PET-MAD-S 1.6 (machine-learned potential) run on monoclinic TaNbMo3 (No. 8) finished: softest optical mode frequency at q = 0 (negative if unstable) = 131.9 cm-1
LDA run on monoclinic Ti4Si3Ge (No. 10), -0.75% uniaxial strain parallel to [100] finished: electronic density of states near the Fermi level (within about 0.2 eV) = 0.533 states/eV per atom
LDA run on Ga2PAs (P-4m2), +0.75% shear strain between [110] and [001] finished: E_strained − E_unstrained = 0.229 meV/atom, τ_shear = 0.463 GPa
LDA+U run on NiCO3 (R-3c), +4.5% shear strain between [11-20] and [1-100] finished: net magnetic moment μ = 0.00 Bohr magnetons per atom
AM05 run on orthorhombic WB4 (No. 71) finished: electronic density of states near the Fermi level (within about 0.2 eV) = 0.078 states/eV per atom
r²SCAN+rVV10 run on WTi3Se5TeS2 (P3m1), +4.5% shear strain between [1-100] and [0001] (remark: doubtful: it includes the strain energy of another functional's geometry) finished: E_strained − E_unstrained = 0.734 meV/atom
PBE run on chalcostibite CuSbS2 (No. 62) finished: lattice constant a = 6.134 angstrom, unit cell dimension b = 3.834 angstrom, unit-cell edge length c = 14.48 angstrom, mass per unit volume = 4.863 g/cm3, mean nearest-neighbor separation = 2.353 angstrom, smallest first-neighbour distance of sulfur = 2.298 angstrom; vs expt.: a = 6.021, b = 3.802, c = 14.501 Å (orthorhombic chalcostibite, powder XRD, on the paper's own axes), density = 4.98 g/cm³ (orthorhombic)
LDA run on orthorhombic Na2KSe3 (No. 38), at the lattice parameters of Na2KS3 (remark: doubtful) finished: electronic density of states near the Fermi level (within about 0.4 eV) = 0.251 states/eV per atom
PBEsol run on monoclinic Pt3PdGe2Si2 (No. 6) finished: lattice constant a = 5.699 angstrom, unit cell dimension b = 3.595 angstrom, unit-cell edge length c = 6.022 angstrom, mass per unit volume = 12.02 g/cm3, mean nearest-neighbor separation = 2.452 angstrom, ∠(a, c) of the conventional cell = 90.07 °
PET-OMAD-S (machine-learned potential) run on rhombohedral Zr3Sn3N8 (No. 146) finished: softest optical mode frequency at q = 0 (negative if unstable) = 63.00 cm-1
MACE-MPA-0 (machine-learned potential) run on tetragonal FeCo3PtNi3 (No. 115) finished: V/N = 11.7 Å3/atom
PBEsol run on monoclinic InGa3Al2N6 (No. 6), +1% uniaxial strain parallel to [010] finished: me* = 0.18 m_e
PBE run on orthorhombic ScBa2Cu3O7 (No. 47) finished: V/N = 13.3 Å3/atom
r²SCAN run on alpha-AlH3, -1% uniaxial strain parallel to [0001] (remark: without LO-TO splitting) finished: ω_max(Γ) = 2069 cm-1
LDA run on Mo9PtNiCu (P4mm), +2.4% biaxial strain in the (001) plane finished: electronic density of states near the Fermi level (within about 0.4 eV) = 0.811 states/eV per atom
PBE run on monoclinic Ba2Bi2O2Se3 (No. 12) finished: me* = 0.34 m_e
PET-MAD-S 1.6 (machine-learned potential) run on orthorhombic Hf2VTaSi4 (No. 47) finished: softest optical mode frequency at q = 0 (negative if unstable) = -104.2 cm-1
PBEsol run on orthorhombic RuRhCo2Al4 (No. 25), +1% uniaxial strain parallel to [001] finished: lattice constant a = 2.919 angstrom, unit cell dimension b = 4.089 angstrom, unit-cell edge length c = 16.52 angstrom, mass per unit volume = 7.238 g/cm3, mean nearest-neighbor separation = 2.482 angstrom, smallest first-neighbour distance of cobalt = 2.432 angstrom
r²SCAN run on hexagonal Ti3NbAl2C2 (No. 187) finished: computed band gap = 0.00 eV
PBEsol run on monoclinic Si2GeN4 (No. 11), +2.4% biaxial (100) strain at constant perpendicular cell length finished: mean nearest-neighbor separation = 1.773 angstrom, smallest first-neighbour distance of silicon = 1.748 angstrom, d_max from Si to its first coordination shell = 1.788 angstrom
PBEsol run on tetragonal ZrTi4N5 (No. 87) finished: lattice constant a = 6.772 angstrom, unit-cell edge length c = 4.297 angstrom, mass per unit volume = 5.944 g/cm3, mean nearest-neighbor separation = 2.083 angstrom, smallest first-neighbour distance of nitrogen = 2.067 angstrom, d_max from N to its first coordination shell = 2.200 angstrom
PBE run on rhodochrosite (MnCO3) (R-3c), spins ferromagnetic finished: formation energy from the elements = -1.41 eV atom⁻¹; vs expt.: MnCO3 (hexagonal, R-3c): formation enthalpy = -894.1 kJ/mol
PBEsol run on tetragonal Ba2RuPbO6 (No. 123) finished: formation energy from the elements = -1.76 eV atom⁻¹
r²SCAN run on Cs2Sn2Cl3Br3 (Pmm2), -1.2% biaxial strain in the (001) plane finished: V/N = 37.2 Å3/atom
PBE run on orthorhombic BiNbSe4 (No. 65) finished: formation energy from the elements = -0.35 eV atom⁻¹
PBE run on tetragonal GeSc2Se2Te2 (No. 119) finished: V/N = 26.9 Å3/atom
PET-OMat-S (machine-learned potential) run on CuAl3 (P4/mmm) finished: softest optical mode frequency at q = 0 (negative if unstable) = 90.06 cm-1
PBE run on hexagonal TaNbC2 (No. 187) finished: electronic density of states near the Fermi level (within about 0.2 eV) = 0.444 states/eV per atom
PBEsol run on BaMn2Sb2 (I4/mmm), -2.4% uniaxial strain along [110] (remark: not the ground state) finished: lattice constant a = 4.390 angstrom, unit-cell edge length c = 12.78 angstrom, mass per unit volume = 6.618 g/cm3, mean nearest-neighbor separation = 2.817 angstrom, smallest first-neighbour distance of manganese = 2.641 angstrom, d_max from Mn to its first coordination shell = 2.641 angstrom; vs expt.: unstrained BaMn2Sb2 (tetragonal ThCr2Si2-type, I4/mmm): a = 4.397, c = 14.33 Å (single crystal, 300 K, single-crystal XRD)
MACE-MPA-0 (machine-learned potential) run on rhombohedral In2GaAlO6 (No. 146), -2.25% uniaxial strain parallel to [1-100] finished: V/N = 10.9 Å3/atom
PBEsol run on Mg3PdCu8 (P-4m2) finished: electronic density of states near the Fermi level (within about 0.4 eV) = 0.354 states/eV per atom
PBE run on orthorhombic Pb2HfTiO6 (No. 25), ε_biax = +2.4% in the (100) plane (remark: doubtful) finished: hole effective mass (harmonic mean over directions) = 0.594 m_e